DFT-PBEsol run on In5Sn2 (C2/m), +1.5% uniaxial strain along [100] (remark: doubtful) finished: density of states within about 0.2 eV of the Fermi level = 0.453 states/eV per atom
MACE-MPA-0 (machine-learned potential) run on MnS (manganese sulfide) (P4_2/mnm, #136), 5 GPa finished: volume = 16.5 Å³/atom; vs measured: MnS (F-43m) at ambient pressure: volume 21.95 Å³/atom (diffraction)